DFT results

SevenNet-0 (machine-learned potential) predicts that Sc₂ZrNiCu₂Ga₃ (Cm) has a shear modulus (VRH average) of 17.61 GPa, a modulus of elasticity (Hill average) of 50.04 GPa, a maximum zone-centre vibrational frequency of the computational cell of 209.0 cm⁻¹, a total-energy difference E − E(ordered Amm2) of 0.444 meV atom⁻¹, a VRH Poisson's ratio of 0.421 and a polycrystalline longitudinal elastic wave velocity v_l of 4.436 km/s.

TASK gives ScTiNO₂ (Imma) a strong optical absorption onset E_onset at 10 μm⁻¹ of 2.375 eV, a reflectance at 589 nm of 26.92 %, an index of refraction at 589 nm of 3.121, a k at 589 nm of 0.315, an index of refraction at 193 nm of 2.119 and a k at 193 nm of 1.397.

optB88-vdW predicts that wurtzite InAs (P6₃mc) (+2% uniaxial strain along [0001]) has a volume of 29.9 Å^3/atom. Experiment gives unstrained InAs (F-43m) a volume of 27.79 Å³/atom (diffraction).

GW (G0W0 from r2SCAN) predicts that TlRbLa₂O₄ (P-6m2) has a calculated minimum direct band gap of 3.140 eV.

r²SCAN predicts that Hf₂ZrSiO₈ (P-42m) (remark: doubtful) has a hole conductivity effective mass (directional harmonic mean) of 2.920 m0.

PET-MAD-S 1.6 (machine-learned potential) gives AlSc₄N₅ (I4/m) a volume of 10.7 Å^3/atom.

GGA-PBEsol predicts that MgCdZn4Se6 (Cm) has a volume of 23.9 Å^3/atom.

vdW-DF predicts that SiSe (P6₃mc) has a volume of 29.7 Å^3/atom.

GGA-PBEsol gives Ga₂PAs (Cm) (remark: doubtful) a ⟨ε_∞⟩ of 12.07 and a n_avg (long-wavelength limit, mean over directions) of 3.474.

HSE06 predicts that ScIn2GaN4 (Cmmm) has a calculated band gap of 1.98 eV.

GGA-PBEsol predicts that HfZr₃O₈ (P-4m2) has a minimum optical phonon frequency ω_min at the Γ point (imaginary modes negative) of 45.06 cm⁻¹, a ⟨ε_∞⟩ of 5.480, a n_avg (long-wavelength limit, mean over directions) of 2.341 and an optical anisotropy Δn (n_e − n_o) of -0.122.

optPBE-vdW gives ZrRuFePb (F-43m) (remark: without LO-TO splitting) a maximum zone-center phonon frequency (no LO-TO splitting) of 196 cm⁻¹.

HSE06 gives Hf₃TiCr₂Si₄ (Amm2) (+2% uniaxial strain along [100], other dimensions held) a density of states N(E) averaged over approximately E_F ± 0.2 eV of 0.321 states/eV per atom, a ΔE vs. the undeformed cell of 5.117 meV atom⁻¹ and a σ_uniaxial (tensile > 0) of 5.164 GPa.

r2SCAN+rVV10 predicts that Ni₂CuAl₅ (Imm2) has an E_f of -0.26 eV/atom.

PET-OMat-S+D3(BJ) (machine-learned potential) gives WSSe (P-6m2) (+1% biaxial strain in the (0001) plane) a volume of 19.0 Å^3/atom.

GGA-PBEsol predicts that Ag3In2Sn2 (I4mm) (+2% biaxial strain in the (001) plane) has a (001) out-of-plane strain of -3.309 %.